DFT results

hybrid DFT (HSE06) predicts that a nanosheet of PbO (uniaxially strained in-plane by +6%, normal to a shortest lattice vector) has a calculated smallest direct gap of 3.465 eV.
DFT-PBEsol predicts that SnHfSi2O8 (#119) ((110) biaxial strain, ε = +2%) has a calculated smallest direct gap of 2.624 eV.
PBEsol+D3 gives Pb2RbI5 (#140) a calculated smallest direct gap of 1.794 eV.
GW (G0W0@PBEsol) gives BaSnTe2 (R-3m) a calculated smallest direct gap of 1.772 eV.
DFT (LDA) gives AlGaIn4P6 (#6) a calculated smallest direct gap of 0.722 eV.
Experiment gives In0.5Ga0.5P (R3m) a band gap of 1.8 eV (CuPt-ordered, 298 K, approximate, spontaneously ordered sample). mBJ predicts that CuPt-type In0.5Ga0.5P has a calculated smallest direct gap of 1.695 eV.
hybrid DFT (HSE06) gives HfZrO4 (P-4m2) (+2.4% biaxial strain in the (001) plane, other dimensions held) a calculated smallest direct gap of 5.617 eV.
When SbI3 (R-3) at ambient pressure is measured, the band gap is 2.2 eV. PBE+D3(BJ) gives rhombohedral SbI3 (at 4 gigapascals) a calculated smallest direct gap of 1.807 eV.
HSE06@PBE predicts that Pb3Mg3S5Se (#156) has a calculated smallest direct gap of 1.562 eV.
Experimentally, Ga2AlN3 (alloy, P63mc) has a band gap of 4.09 eV (film, photoluminescence peak). PBE0@PBE gives Ga2AlN3 (P63mc) a calculated smallest direct gap of 4.493 eV.
PBE+D3 gives Li2N2S3O3 (#5) (uniaxial [100] strain of +1%) a calculated smallest direct gap of 0.996 eV.
GW (G0W0@PBE) gives ordered Cd0.25Zn0.75S0.5Se0.5 (#156) ((0001) biaxial strain, ε = -3.6%) a calculated smallest direct gap of 1.263 eV.
DFT (r2SCAN) predicts that ZrAg2BaTe4 (#35) (uniaxial [010] strain of -0.5%) has a calculated smallest direct gap of 1.792 eV.
optB88-vdW gives ordered CsCaCl1.5Br1.5 (#25) a calculated smallest direct gap of 4.631 eV.
HSE06@PBE gives SnSiO4 (P21/c) (+2.4% biaxial strain in the (001) plane, other dimensions held) a calculated smallest direct gap of 3.558 eV.
HSE06@PBE gives ordered Mg0.5Cd0.5Te (#122) a calculated smallest direct gap of 2.155 eV.
HSE06@PBE gives As2STe2 (#160) a calculated smallest direct gap of 0.465 eV.
In the lab, ZrO2 (monoclinic, P21/c) shows a smallest direct gap of 5.3 eV (electron energy loss spectroscopy). PBE0+D3(BJ)-ATM gives anatase-type ZrO2 (I41/amd) a calculated smallest direct gap of 6.569 eV.
GW (G0W0@PBE) gives NbScN2O (#65) (uniaxial [010] strain of +2%) a calculated smallest direct gap of 2.676 eV.
In the lab, RbI (Fm-3m) at ambient pressure shows a band gap of 6.24 eV (from Wannier series limit, n=1 and 2 lines, optical exciton series). DFT (r2SCAN) gives rocksalt RbI (#225) (at 3 gigapascals) a calculated smallest direct gap of 4.887 eV.
HSEsol predicts that Ba2SiO4 (Pnma) (at 6 GPa) has a calculated smallest direct gap of 6.657 eV.
HSE06@PBE predicts that GeSiN2O (#8) (uniaxial [010] strain of -1.5%) has a calculated smallest direct gap of 4.879 eV.
hybrid DFT (HSE06) predicts that CuLuAsI (#156) has a calculated smallest direct gap of 2.185 eV.
In the lab, AlSb (zincblende, F-43m) shows a smallest direct gap of 2.22 eV (298 K, electroreflectance). GW (G0W0@PBE) predicts that wurtzite AlSb (P63mc) has a calculated smallest direct gap of 1.779 eV.
DFT (LDA) predicts that ordered In1.5Ga0.5O3 (#146) has a calculated smallest direct gap of 1.393 eV.
AM05 gives YLuAl2O6 (I-42m) (on the lattice of LaLuAl2O6) a calculated smallest direct gap of 3.679 eV.
HSE06@PBE gives ordered Cd0.5Zn0.5WO4 (#3) (strained +1.5% in shear between [001] and [010]) a calculated smallest direct gap of 4.768 eV.
In experiments on Ag2O (Pn-3m), the band gap is 1.4 eV (direct, approximate). hybrid DFT (HSE06) predicts that cubic Ag2O has a calculated smallest direct gap of 1.111 eV.
Measurements on unstrained RuS2 (Pa-3) find a smallest direct gap of 1.85 eV. DFT-PBEsol predicts that pyrite-type RuS2 ((001) biaxial strain, ε = -0.75%) has a calculated smallest direct gap of 0.752 eV.
WC gives PbCaTi2O6 (I-42m) (on the lattice of PbCaHf2O6) a calculated smallest direct gap of 1.806 eV.
Experimentally, Mg0.4Zn0.6O (alloy, wurtzite, P63mc) has an optical gap of 4.35 eV (film, 298 K, direct-gap plot, excitonic edge, barrier layer, optical transmittance). PW91 predicts that ordered Mg0.4Zn0.6O (#44) has a calculated smallest direct gap of 1.497 eV.
Measurements on unstrained ZnSnO3 (R-3) find a band gap of 3.7 eV (powder, optical absorption). HSE06@PBE gives ZnSnO3 (R32) (-3.6% biaxial strain in the (0001) plane) a calculated smallest direct gap of 2.929 eV.